DFT results

titanium cobalt nickel silicide Ti3Co2Ni2Si5 in Pmm2; DFT-r2SCAN (remark: doubtful: it includes the strain energy of another functional's geometry); ΔEf: -0.55 eV atom⁻¹
2H-gallium antimonide, pressurized to 0.5 GPa; DFT-PBE; lattice parameter along the a axis: 4.365 angstrom; cell parameter along the c axis: 7.195 angstrom; density ρ: 5.357 g/cc; average nearest-neighbor distance: 2.678 angstrom; average nearest-neighbor distance at the 4-coordinate Ga site: 2.681 angstrom [expt.: GaSb (cubic, F-43m) at ambient pressure: density = 5.61 g/cm³]
ordered SnS1.75Te0.25 in P3m1; PBE+D3(BJ); mean density of states in a window of roughly ±0.4 eV centred on EF: 0.158 states/eV per atom
ordered WSe1.75Te0.25 in P3m1, (0001)-plane biaxial strain: -3.6%; PBE+D3(BJ); softest optical mode frequency at q = 0 (negative if unstable): 19.13 cm^-1
rubidium thallium bismuth oxide RbTlBi2O4 in C2, uniaxial strain ∥ [100]: -1%; PBE+D3(BJ); calculated bandgap energy: 2.13 eV
manganese metagermanate in R3c; rigid-ion Morse (force field) (remark: doubtful); volume: 10.0 Å³/atom [expt.: MnGeO3 (Pbca): volume = 12.07 Å³/atom (diffraction)]
NaCl-type aluminum arsenide; DFT-PBEsol; mean density of states in a window of roughly ±0.2 eV centred on EF: 0.398 states/eV per atom; mean magnitude of the group velocity on the Fermi surface: 7.594 10⁵ m/s; E − EWZ: 196.5 meV per atom
barium lanthanum niobium oxide Ba2LaNbO6 in C2/m, ε_biax = -2.4% in the (010) plane, all other strains zero; AM05; mh* (harmonic average over directions): 1.397 mₑ
Cd3Hg2S3Se2 in R3m; AM05 (remark: doubtful: it includes the strain energy of another functional's geometry); ΔEf: -0.41 eV atom⁻¹
Ge2N8Si3Sn in C2, (001)-plane biaxial strain: -2.4%; HSE06@PBE; calculated minimum direct energy gap: 3.913 eV
rhenium ditelluride in R3m; DFT-PBE (remark: doubtful: it includes the strain energy of another functional's geometry); ΔEf: 0.27 eV atom⁻¹
MoSeTe in P-6m2; vdW-DF; volume: 26.4 Å³/atom
vanadium(II) fluoride in P42/mnm; PET-OMat-S (machine-learned potential); softest optical mode frequency at q = 0 (negative if unstable): 98.19 cm^-1
full-Heusler MnNi2Sn; DFT-PBEsol; volume: 13.2 Å³/atom [expt.: volume = 13.85 Å³/atom (diffraction)]
hafnium zirconium niobium oxide Hf2ZrNbO8 in Pmm2; PBEsol+SOC; calculated bandgap energy: 0.00 eV
ordered Ta0.75Nb0.25 in Fm-3m; DFT-PBE (remark: without LO-TO splitting); top zone-centre optical mode: 182 cm^-1
ordered ZnSe0.25Te0.75 in Pmm2; Stillinger-Weber (force field); volume: 26.9 Å³/atom
InS in C2/m, +1% biaxial strain in the (001) plane, other dimensions held; PBE+D3(BJ); electron effective mass m*: 0.28 mₑ [expt.: unstrained InS (orthorhombic, Pnnm): electron mass = 0.4 m_e]
CHfSeZr in R3m, (0001)-plane biaxial strain: +2.4%; WC; elastic strain energy: 17.88 meV per atom; mean in-plane stress σ∥ (positive = tensile): 7.189 GPa
LiGaBr4 in Cmmm; DFT (LDA); electron effective mass m*: 0.25 mₑ
ordered Si0.5Ge0.5 in Pmma, ε_biax = -3% in the (100) plane, all other strains zero; PET-OMAD-S (machine-learned potential); elastic strain energy: 23.88 meV per atom; mean in-plane stress σ∥ (positive = tensile): -6.343 GPa
strontium titanate in Amm2; DFT-HSE06; calculated minimum direct energy gap: 3.811 eV [expt.: SrTiO3 (cubic perovskite, Pm-3m): smallest direct gap = 3.77 eV (single crystal, 300 K, spectroscopic ellipsometry)]
Al2Ga3InN3P3 in P31m, ε_biax = +3% in the (11-20) plane, all other strains zero; DFT (LDA); elastic strain energy: 21.65 meV per atom; mean in-plane stress σ∥ (positive = tensile): 7.078 GPa
ordered PdGe0.5Si0.5 in P4mm; PET-OMat-S (machine-learned potential) (remark: without LO-TO splitting); top zone-centre optical mode: 287 cm^-1
WMoIr2Co4 in Amm2, +1.2% shear strain between [001] and [100]; PET-OMat-S (machine-learned potential); elastic strain energy: 0.715 meV per atom; shear stress: 1.475 GPa
Al4PAs3 in P-43m, +2% uniaxial strain along [001], other dimensions held; DFT-PBEsol; calculated bandgap energy: 1.20 eV
ordered CdSe0.75Te0.25 in Cm; WC; electron effective mass m*: 0.05 mₑ
praseodymium(III) oxide in P-3m1; DFT-r2SCAN; largest single-site spin moment (m_max): 1.842 Bohr magnetons
Al2B3Sb5 in C2; DFT-r2SCAN; average nearest-neighbor distance at the 4-coordinate B site: 2.325 angstrom
barium aluminum tantalate in P4/mmm; DFT-PBE (remark: without LO-TO splitting); top zone-centre optical mode: 666 cm^-1
gallium aluminum nitride Ga2AlN3 in P63mc, (10-10)-plane biaxial strain: -2%; DFT-PBEsol; cell parameter along the c axis: 15.07 angstrom; density ρ: 5.357 g/cc; average nearest-neighbor distance: 1.900 angstrom; shortest center-to-vertex distance in the Al coordination polyhedron: 1.875 angstrom; distance from aluminum to the furthest atom in its first coordination sphere: 1.905 angstrom; (10-10) out-of-plane strain: 1.327 %
KCoNiIn9 in P-6m2, -1.2% biaxial strain in the (10-10) plane; DFT-PBE; elastic strain energy: 1.753 meV per atom; mean in-plane stress σ∥ (positive = tensile): -0.967 GPa